We ran DFT (PBEsol) on NbAl5 (P6322) and found that its density ρ is 3.927 g/cm3, its mean distance to the closest neighbouring atom is 2.788 Å, its lattice parameter along the a axis is 4.980 Å, its unit-cell parameter c is 8.969 Å and its average distance between Nb and its 12 nearest neighbours is 2.831 Å.
We ran PBE+D3(BJ) on an isolated sheet of PtS2 (2L, parallel, top-layer S over bottom-layer Pt) and found that its theoretical VBM–CBM gap is 1.19 eV.
We ran PET-OMAD-S (machine-learned potential) on K2Pb2PSb (P3m1) and found that its atomic volume is 33.7 Å3/atom.
We ran r2SCAN meta-GGA on La2ScAlO6 (P4/mmm) (superlattice with 1/1 periodicity) and found that its atomic volume is 12.1 Å3/atom.
We ran r2SCAN+rVV10 on NbMoSSe3 (Pmm2) and found that its theoretical VBM–CBM gap is 0.00 eV.
When Ba2Ag2BiAs (P-6m2) (superlattice with 1/1 periodicity) is calculated with DFT (PBE), the atomic volume is 32.1 Å3/atom.
When an isolated sheet of PtSe2 (bilayer, parallel stacking, Se above subsurface Se) is calculated with PBE+D3(BJ), the interlayer binding energy of the bilayer is 0.563 J m-2.
When CoNiGeSi (Pm) (superlattice with 1/1 periodicity) is calculated with PET-OMat-S (machine-learned potential), the formation enthalpy is -0.37 eV atom⁻¹.
When Cd3HgS2Te2 (P3m1) is calculated with DFT-LDA, the theoretical VBM–CBM gap is 0.00 eV.
We ran PBE+D3(BJ) on an isolated sheet of Sb2Se2Te (180°-twisted bilayer, Se-on-Sb stacking) (remark: doubtful) and found that its E_vac − E_CBM is 4.19 eV.
We ran PBE+D3(BJ) on an isolated sheet of Ga2SeS (2L, parallel, top-layer S over bottom-layer Se) (remark: doubtful) and found that its E_vac − E_CBM is 3.72 eV.
When Li2SrTaNbO7 (I4mm) (superlattice with 1/1 periodicity) is calculated with MACE-MPA-0+D3(BJ) (machine-learned potential), the bulk modulus is 118 GPa.
We ran DFT (PBE) on BaSrTi2O6 (P4mm) (superlattice with 1/1 periodicity) and found that its atomic volume is 12.9 Å3/atom.
When an isolated sheet of WSTe is calculated with PBE+D3(BJ) (remark: doubtful), the E_vac − E_CBM is 3.01 eV.
When TaNbC2 (P-6m2) is calculated with DFT-LDA (remark: doubtful: it includes the strain energy of another functional's geometry), the formation enthalpy is -0.42 eV atom⁻¹.
We ran PET-OMat-S (machine-learned potential) on In2B2N2SbAs (R3m) (superlattice with 1/1 periodicity) and found that its formation enthalpy is 0.01 eV atom⁻¹.
When HfTiBC (Pmc21) (superlattice with 1/1 periodicity) is calculated with r2SCAN+rVV10, the N(E) within ~0.4 eV of E_F is 0.272 states/eV per atom.
We ran r2SCAN meta-GGA on Zn4TeSSe2 (P3m1) (superlattice with 3/3 periodicity) and found that its formation enthalpy is -0.77 eV atom⁻¹.
We ran DFT (PBE) on TmFe2SiGe (I4mm) (superlattice with 1/1 periodicity) and found that its formation enthalpy is -0.49 eV atom⁻¹.
We ran PBE+D3(BJ) on an isolated sheet of AuInSe2 (2L, parallel, top-layer Au over bottom-layer Se) and found that its theoretical VBM–CBM gap is 0.00 eV.
In the lab, NaTaO3 (Pnma) shows a volume of 12.54 Å³/atom (diffraction). We ran DFT (PBEsol) on NaTaO3 (Amm2) and found that its atomic volume is 12.3 Å3/atom.
When ScGaInN3 (Pm) (superlattice with 1/1 periodicity) is calculated with DFT (PBEsol) (remark: doubtful), the directionally averaged hole effective mass (harmonic mean) is 0.749 m0.
We ran DFT-LDA on Pb4GeCSn2 (P-4m2) (3 + 3 superlattice) and found that its N(E) within ~0.4 eV of E_F is 0.291 states/eV per atom.
When InGa2AlAs2P2 (Pm) (superlattice with 3/3 periodicity) is calculated with DFT (PBE), the conduction-band effective mass is 0.09 m0.